Simulation summary

NaVO3 [Pm] by r2SCAN+U → V/N 11.7 A^3/atom [experiment: NaVO3 (Cc): volume = 13.74 Å³/atom (diffraction)]
TaFeCo4 [P4/mmm] by r²SCAN → bulk modulus B_0 197 GPa